CoTe2 in P-3m1 | LDA | D(EF): 0.519 states/eV per atom | mean carrier speed at the Fermi energy: 5.636 10⁵ m/s
In2S2Te in I4_1md, #109 | HSE06@PBE | theoretical minimum vertical band gap: 2.406 eV
ZnTiO2Cl2 in Pmm2, on the lattice of CdTiO2Cl2 | GW (G₀W₀@PBE) | theoretical minimum vertical band gap: 4.491 eV
TaNb3O8 in Cmmm, #65, [010], [100] shear strain component = +1.8% | PBEsol | E_strained − E_unstrained: 0.500 meV atom⁻¹ | shearing stress (τ): 0.795 GPa
InGaTe2 in P6_3mc, #186 | PBE+D3(BJ) | elastic tensor component C44: 9.75 GPa
ZrCo6Ge6 in P6/mmm, #191, +0.8% biaxial strain parallel to (11-20) | LDA | V/N: 12.6 Å³/atom [lab value: unstrained ZrCo6Ge6 (P6/mmm): volume = 13.32 Å³/atom (diffraction)]
orthorhombic BaF2 | PBE | V/N: 18.2 Å³/atom [lab value: BaF2 (Fm-3m): volume = 19.86 Å³/atom (diffraction)]
ScAlN2 in C2/m, +2% biaxial strain in the (001) plane | LDA | V/N: 9.8 Å³/atom
InAl2N3 in P3m1, #156, lattice fixed to that of GaAl2N3 | PBE | lowest optical-branch frequency at the BZ center (negative for an imaginary mode): 90.99 cm^-1 | average electronic part of the relative permittivity: 5.361
Sc4AlGaN6 in C2/m, #12 | PBE | theoretical minimum vertical band gap: 1.554 eV
WVC2 in Pmm2, #25, [001], [100] shear strain component = +3.6% | PBEsol | electronic DOS in a window of about ±0.2 eV centered on the Fermi energy: 0.737 states/eV per atom | mean carrier speed at the Fermi energy: 2.970 10⁵ m/s | E_strained − E_unstrained: 7.469 meV atom⁻¹ | shearing stress (τ): 6.860 GPa
AuCuAl in P3m1, #156, pressurized to 9 GPa | revTPSS | electronic DOS in a window of about ±0.2 eV centered on the Fermi energy: 0.286 states/eV per atom | mean carrier speed at the Fermi energy: 9.081 10⁵ m/s
GaInNAs in R3m, #160, pressurized to 2 GPa | optB88-vdW | electronic DOS in a window of about ±0.2 eV centered on the Fermi energy: 0.240 states/eV per atom
KLaTi2O6 in P4/mmm, #123, -2.4% biaxial strain parallel to (001) | PBEsol | lowest optical-branch frequency at the BZ center (negative for an imaginary mode): 89.46 cm^-1 | average electronic part of the relative permittivity: 6.418 | mean long-wavelength refractive index: 2.533 | refractive index difference ne − no: -0.054
MnHgSSe in P3m1, #156, pressurized to 2 GPa | PET-OMat-S (machine-learned potential) | V/N: 25.4 Å³/atom
CoI2, nanosheet, lattice fixed to that of FeI2 | r2SCAN | largest on-site spin moment: 2.509 μ_B
Hf2Zr2NbN5 in I4/mmm, +2% biaxial strain in the (110) plane, other dimensions held | PBE | electronic DOS in a window of about ±0.2 eV centered on the Fermi energy: 0.325 states/eV per atom | E_strained − E_unstrained: 18.04 meV atom⁻¹ | average in-plane normal stress (+ tensile, − compressive): 11.87 GPa
HfVN2 in P4/mmm, #123 | PBE | formation energy from the elements: -1.32 eV/atom
Sn3GeSi2N8 in Imm2, #44, [001], [010] shear strain component = +2.25% | LDA | directional harmonic mean hole mass ⟨1/mh*⟩⁻¹: 0.894 m₀
Ba2HfPbO6 in P4/mmm, -2.4% uniaxial strain along [001] | PET-OMAD-S+D3(BJ) (machine-learned potential) | V/N: 14.5 Å³/atom
In2MnPbTe4 in I-42m, #121 | HSE03 | largest on-site spin moment: 4.396 μ_B
ZrHf2C2Si in P3m1, #156, -1.2% biaxial strain parallel to (0001) | PBEsol | unit-cell parameter a: 3.244 Å | unit-cell edge length c: 9.357 Å | density: 9.743 g/cm3 | average nearest-neighbor distance: 2.341 Å | shortest Hf–neighbor distance in the first coordination shell: 2.221 Å | first-shell Hf bond distance (max.): 2.324 Å
HfZrN2 in P-6m2, #187 | PET-MAD-S 1.6 (machine-learned potential) | elastic tensor component C44: 148.5 GPa | isotropic Poisson ratio (VRH): 0.194 | longitudinal acoustic velocity (polycrystalline average): 6.580 km/s | aggregate shear-wave velocity VS: 4.056 km/s | Debye temperature from elastic wave velocities: 585.7 K
Ba2CoAlF9 in P21 | r2SCAN | net magnetic moment μ: 0.23 μ_B/atom